Calculated properties

delafossite InCuO2, at 6 GPa by PBEsol → volume 13.1 Å³/atom; vs experiment: InCuO2 (R-3m) at ambient pressure: volume = 13.60 Å³/atom (diffraction)
Ti2VCN2 in P3m1 by PBEsol → lowest optical phonon at the zone centre (negative if imaginary) 178.7 cm⁻¹
rock-salt ScN in Fm-3m by r²SCAN → volume 11.4 Å³/atom; vs experiment: volume = 10.94 Å³/atom (diffraction)
Ag, at 9 GPa by LDA → density of states within about 0.2 eV of the Fermi level 0.242 states/eV per atom, mean Fermi velocity 14.92 10⁵ m/s